Calculated properties

| Crystal | Symmetry | Method | Remark | E_f [eV per atom] | experiment |
|---|---|---|---|---|---|
| VSn2S6 | R-3 | r2SCAN+rVV10 | doubtful: it includes the strain energy of another functional's geometry | -0.66 | - |
| sodium hexafluoroplatinate | Fm-3m | PBEsol | - | -1.99 | - |
| BaPAs | P2_1/m | SevenNet-0 (machine-learned potential) | - | -0.79 | - |
| V5Ir | Cmmm | optPBE-vdW | - | -0.36 | - |
| MgGaScSe2Te2 | C2 | LDA | - | -0.81 | - |
| In2Y6Ga3Si | I4mm | PBEsol | - | -0.59 | - |
| CsRbAuBr | F-43m | PET-MAD-S 1.6+D3(BJ) (machine-learned potential) | - | -1.21 | - |
| magnesium indium selenide | I422 | BEEF-vdW | - | -0.50 | - |
| TiRu3 | Pm-3m | HSE06 | - | -0.22 | - |
| orthorhombic antimony triselenide | - | BEEF-vdW | - | -0.27 | formation enthalpy -0.265 eV per atom (at 298.15 K, by direct synthesis calorimetry) |
| LaYSb2B2N2 | P4mm | r2SCAN | - | -0.47 | - |
| CsRbCd2Bi2 | P4mm | HSE06 | - | -0.40 | - |
| ZnIn2SnN4 | I-4 | r2SCAN+D3(BJ) | doubtful: it includes the strain energy of another functional's geometry | -0.12 | - |
| Ti8Mo2NiPd | I4/mmm | LDA | doubtful: it includes the strain energy of another functional's geometry | -0.20 | - |
| yttrium orthoferrite | R-3c | HSE06 | doubtful: it includes the strain energy of another functional's geometry | -2.66 | - |
| BaLaCuS2Se | Cmcm | HSE06 | - | -1.91 | - |
| Bi2Sn3P6 | R3m | r2SCAN+SOC | - | 0.13 | - |
| PbCdSSe | P6_3mc | SCAN | - | -0.52 | - |
| GaB2AlN3As | Pm | r2SCAN | - | -0.46 | - |
| Be3Zn2S5 | R3m | PBEsol+D3(BJ) | doubtful: it includes the strain energy of another functional's geometry | -0.99 | - |
| Y3AsBi2 | P-3m1 | PBEsol | - | -1.15 | - |
| Hg3S2Se | Immm | MACE-MPA-0 (machine-learned potential) | - | 0.00 | - |
| LaCu2Al | P63/mmc | PBEsol | - | -0.30 | - |
| MgAg3 | P6_3/mmc | PBEsol | - | -0.17 | - |
| ordered AlP0.25As0.75 | C2/m | HSE06 | - | -0.30 | - |
| BaAlIn3 | I4mm | WC | - | -0.38 | - |
| AgGaSi5 | P4/mmm | LDA | doubtful: it includes the strain energy of another functional's geometry | 0.45 | - |
| Zr4InGeN2 | P-6m2 | PET-OMat-S (machine-learned potential) | - | -1.18 | - |
| aluminum monoselenide | Fm-3m | RPA@r2SCAN | - | -0.54 | - |
| Pt2CuGa | P4/mmm | AM05 | - | -0.50 | - |
| ordered Ba0.2Sr0.6Ca0.2O | Cm | r2SCAN+D3(BJ) | doubtful: it includes the strain energy of another functional's geometry | -3.01 | - |
| Na2CoSnO4 | P2/m | SOGGA | doubtful: it includes the strain energy of another functional's geometry | -1.45 | - |